| Crystal | Symmetry | System | expt. | Functional | Remark | Result |
|---|---|---|---|---|---|---|
| chalcostibite CuSbS2 | Pnma | - | smallest direct gap = 1.41 eV (orthorhombic chalcostibite, powder, UV-VIS-NIR diffuse reflectance) | optB88-vdW | - | theoretical smallest direct gap 0.914 eV |
| ordered AlAs₀.₅Sb₀.₅ | #31 | at 4.5 GPa | - | r²SCAN | - | theoretical smallest direct gap 1.037 eV |
| MgTe | R-3m | -3% uniaxial strain along [11-20] | unstrained MgTe (F-43m): band gap = 3.6 eV | HSE06+D3(BJ) | - | theoretical smallest direct gap 3.046 eV |
| 1T-hafnium diselenide | - | - | smallest direct gap = 2.02 eV (1T, reflectivity) | HLE17 | - | theoretical smallest direct gap 1.595 eV |
| HfSSe | #156 | - | - | DD-RSH-CAM | - | theoretical smallest direct gap 1.896 eV |
| Ar | Pm-3n | - | Ar (fcc, Fm-3m): band gap = 14.2 eV | LDA | - | theoretical smallest direct gap 7.980 eV |
| Rb₂CaCl₂I₂ | #139 | -1% biaxial strain in the (001) plane | - | DD-RSH-CAM | - | theoretical smallest direct gap 6.856 eV |
| ZnSiN2 | I-42d | +1% biaxial strain in the (001) plane | - | DD-r2SCANH | - | theoretical smallest direct gap 5.316 eV |
| monoclinic As2Se3 | P21/c | -3% uniaxial strain along [001], other dimensions held | unstrained As2Se3 (phase not stated): smallest direct gap = 2.0 eV (single crystal, 300 K, optical absorption) | HSE06+D3(BJ) | - | theoretical smallest direct gap 1.910 eV; energy relative to the unstrained cell 7.786 meV/atom; uniaxial stress, positive in tension -3.621 GPa |
| In2GaAlO6 | P-6m2 | - | - | HSE06 | - | theoretical smallest direct gap 3.844 eV |
| BaAu₂GeTe₄ | #23 | - | - | HSE06 | - | theoretical smallest direct gap 0.580 eV; hole mass (harmonic mean over directions) 0.441 m_e; shear modulus (Hill average) 8.65 GPa; Young's modulus (Hill average) 22.92 GPa; Poisson's ratio (Hill average) 0.325; longitudinal speed of sound in a polycrystal 2.224 km/s |
| Pb₃MgS₂Se₂ | #166 | on the lattice of Pb3CdS2Se2 | - | LDA | - | theoretical smallest direct gap 0.374 eV |
| ordered Sc₀.₅In₀.₅N | #160 | -1.5% biaxial strain in the (0001) plane, other dimensions held | - | HSE06 | - | theoretical smallest direct gap 2.402 eV |
| PbZn₄SSe₄ | #160 | - | - | GW (G0W0@PBE) | - | theoretical smallest direct gap 1.579 eV |
| PbMg4S3Se2 | C2/m | - | - | LDA | - | theoretical smallest direct gap 2.195 eV |
| Ag₂Cu₂TiSe₄ | #121 | - | - | WC | doubtful: the result may owe much to the strain of another method's geometry | theoretical smallest direct gap 1.265 eV |
| Ag₂SiSeTe₂ | #36 | - | - | LDA | - | theoretical smallest direct gap 0.507 eV |
| ordered Ga₀.₅Al₀.₅BSb₂ | #25 | +2% biaxial strain in the (001) plane | - | HSE06 | - | theoretical smallest direct gap 0.488 eV; energy relative to the unstrained cell 8.050 meV/atom; mean in-plane stress, positive in tension 2.612 GPa |
| MgAg₂SnS₄ | #111 | - | - | HSE06 | - | theoretical smallest direct gap 1.630 eV |
| CsK₂AsO₄ | #121 | - | - | HISS+SOC | - | theoretical smallest direct gap 6.211 eV |
| orthorhombic tridymite (silica) | #20 | - | SiO2 (P42/mnm): optical gap = 8.75 eV (single crystal, 290 K, optical absorption threshold) | r2SCAN+D3(BJ) | - | theoretical smallest direct gap 6.401 eV |
| rubidium iodide | #194 | - | RbI (rocksalt, Fm-3m): band gap = 6.1 eV | GLLB-SC | - | theoretical smallest direct gap 7.221 eV |
| B3 beryllium selenide | - | +3.38% shear strain between [001] and [110] | unstrained BeSe (zincblende, F-43m): smallest direct gap = 5.5 eV (direct gap at zone centre) | r²SCAN | - | theoretical smallest direct gap 4.752 eV |
| Cs₂Cd₂SSe₂ | #12 | +2% biaxial strain in the (100) plane, other dimensions held | - | HSE06 | - | theoretical smallest direct gap 2.262 eV; energy relative to the unstrained cell 3.788 meV/atom; mean in-plane stress, positive in tension 0.820 GPa |
| LaSc₂Ga₂N₅ | #166 | on the lattice of YSc2Ga2N5 | - | GW (G0W0@r2SCAN) | - | theoretical smallest direct gap 0.960 eV |
| BaCu₂O₂ | #141 | at 6 GPa | - | HSE06 | - | theoretical smallest direct gap 2.748 eV |
| open-framework silicon (Si24) | - | +1.12% shear strain between [010] and [001] | unstrained Si (Cmcm): smallest direct gap = 1.39 eV (powder, optical absorption edge) | GFN1-xTB (tight binding) | - | theoretical smallest direct gap 0.536 eV |
| AlGaTe3 | Cmc21 | - | - | HSE06+D3(BJ) | - | theoretical smallest direct gap 1.239 eV; hole mass (harmonic mean over directions) 0.458 m_e; shear modulus (Hill average) 18.57 GPa; Young's modulus (Hill average) 48.04 GPa; Poisson's ratio (Hill average) 0.293 |
| fluorite thorium dioxide | - | -2.25% uniaxial strain along [111] | unstrained ThO2 (Fm-3m): band gap = 5.75 eV | RS-DDH | - | theoretical smallest direct gap 6.670 eV |
| ZnAlAsS | #160 | -2.4% biaxial strain in the (0001) plane | - | r²SCAN | - | theoretical smallest direct gap 1.806 eV |
| AlPbO₃ | #162 | -0.5% uniaxial strain along [11-20] | - | HSE12 | - | theoretical smallest direct gap 1.841 eV |
| AsF3 | Pna21 | at 3 GPa | - | r2SCAN0+SOC | - | theoretical smallest direct gap 7.750 eV |